First-principles data

* orthorhombic ordered W0.5Mo0.5(1 1 3) slab (space group Cmmm): r2SCAN γ_surf 3.43 J/m^2
* triclinic MgC20N2F28(0 1 0) slab (space group P-1): r2SCAN+rVV10 γ_surf 0.15 J/m^2
* Cr3Si (space group Pm-3n), no spin: r2SCAN shear modulus G 170 GPa, modulus of elasticity 422 GPa [measured: Cr3Si (Pm-3n): shear modulus = 137 GPa, Young's modulus = 351 GPa]
* Ti4SnC3 (space group P63/mmc), (0001) surface: r2SCAN+rVV10 γ_surf 2.23 J/m^2
* monoclinic Zn2Al2S5 (space group C2): r2SCAN, harmonic r2SCAN frequency of the lowest optical mode at Γ (negative values denote imaginary frequencies) 72 cm⁻¹, maximum Γ-point phonon frequency ω_max (r²SCAN, no non-analytic term correction) 481 cm⁻¹, maximum phonon energy ħω_max (r²SCAN) 505 cm⁻¹, centre of gravity of the r²SCAN vibrational density of states 255 cm⁻¹, r2SCAN ratio of the top to the bottom of the first phonon gap (1 if gapless) 1.12, r2SCAN zero-point vibrational energy 47.5 meV per atom
* Tm7Ta8MnC16 (space group P-1), no spin: r2SCAN volume per atom 12.4 Å^3/atom
* Zr5Te4 (space group I4/m): r2SCAN+rVV10 crystal density 7.12 g/cm^3, ΔE vs. competing phases -7 meV per atom, cohesive energy per atom 5.42 eV per atom, Fermi-level density of states 0.62 per eV per atom
* tetragonal Hf2Zr2O (space group P4/mmm), H in an interstitial position (H_i): r2SCAN binding energy (BE) of one additional H atom 0.63 eV, excess volume of the cell with one added H atom over the pristine cell 0.9 Å^3, change in total magnetic moment of the cell on adding one H atom 0.00 μB
* orthorhombic Hf4AlC2 (space group Cmcm): PBEsol crystal density 11.60 g/cm^3, ΔE vs. competing phases 65 meV per atom, Fermi-level density of states 0.44 per eV per atom
* monoclinic PdGeS3 (space group C2/m), Fe atom occupying a Ge lattice site (FeGe): the study of a defect (r2SCAN+rVV10, against HSE06's band edges) energy of formation of the defect with the Fermi energy at the gap centre, in the growth limit that favours it 1.42 eV
* monoclinic Ru2Rh3 (space group C2/m): r2SCAN shear modulus G 189 GPa, modulus of elasticity 469 GPa
* triclinic PdZr7O16 (space group P1): r2SCAN bulk modulus B 140 GPa
* alpha-NaFeO2-type SrHfN2: an optimally tuned hybrid (PBE-based) tuned fraction of short-range exact exchange 15.9 %, ⟨r²⟩ − ⟨r⟩² of the Wannier function used for tuning 2.07 Å²
* ScNi4Ge2 (space group P42/mnm): r2SCAN magnetic moment 0.00 Bohr magnetons per atom
* trigonal Sc3SiTe2 (space group P-3m1): r2SCAN+rVV10 ΔHf -1.18 eV per atom
* BiIn2Se4I (space group Pnma): r2SCAN+rVV10 shear modulus G 14 GPa, modulus of elasticity 35 GPa
* sulvanite Cu3NbTe4: HSEsol theoretical minimum direct energy gap 2.04 eV, theoretical electronic band gap Eg with SOC included 1.46 eV, crystal density 6.36 g/cm^3, ΔE vs. competing phases -67 meV per atom
* rhombohedral Ti5Sn2N3(01-15) slab (space group R-3m): r2SCAN+rVV10 WF 3.84 eV
* tetragonal NbGeSb (space group P4/nmm): r2SCAN+rVV10 ΔHf -0.41 eV per atom
* rhombohedral Zr4CN3(01-18) slab (space group R-3m): r2SCAN (remark: on (01−18), next to C and Zr) dissociation barrier of adsorbed H2 (r2SCAN) 0.47 eV, Ea(H2(g) dissociative adsorption, r2SCAN) 0.343 eV, DFT-r2SCAN energy of side-by-side H2 dissociation products -0.03 eV, r2SCAN transition-state energy for H2 dissociation 0.34 eV
* alpha-Ti(10-13) slab: r2SCAN+rVV10 γ_surf 2.41 J/m^2 [measured: Ti (P63/mmc): mean surface energy = 1.7 J/m²]
* SnBrCl (space group Pnma): r2SCAN volume per atom 30.3 Å^3/atom
* orthorhombic ZrTi2S (space group Cmcm): r2SCAN volume per atom 16.4 Å^3/atom
* orthorhombic Mg40Zn7GeN32 (space group Imm2): r2SCAN magnetic moment 0.00 Bohr magnetons per atom
* orthorhombic Rb2SbBr5 (space group Pnma): r2SCAN+rVV10 ΔHf -1.37 eV per atom
* NaInW2O8 (space group P2/c), (010) surface: r2SCAN+rVV10 electron affinity χ from a semilocal functional 3.64 eV, ionisation energy I at the semilocal level 7.36 eV
* rhombohedral FeCo3Ni3(0001) slab (space group R3m), slab: large: r2SCAN H adsorption energy (r2SCAN) -0.57 eV, *CO adsorption energy ΔE from r2SCAN -1.871 eV, r2SCAN adsorption energy of H relative to that of CO 1.31 eV
* YWC2 (space group Pnma): r2SCAN E_surf for the lowest-energy termination of the most easily formed face 1.34 J/m^2, work function of the most stable termination of the lowest-energy surface 3.11 eV
* ZrNi4Ag (space group F-43m): r2SCAN (remark: the magnetic order is undecided) magnetic moment 0.00 Bohr magnetons per atom
* orthorhombic ZnBe2S3 (space group Cmc2_1): r2SCAN+rVV10 crystal density 3.13 g/cm^3, ΔE vs. competing phases 12 meV per atom, cohesive energy per atom 4.25 eV per atom
* orthorhombic Lu7Fe2Te2 (space group Imm2), nonmagnetic calculation: r2SCAN crystal density 10.02 g/cm^3, cohesive energy per atom 4.43 eV per atom, Fermi-level density of states 0.881 per eV per atom
* monoclinic Sr2BeO3 (space group C2/c): r2SCAN+rVV10 volume per atom 14.5 Å^3/atom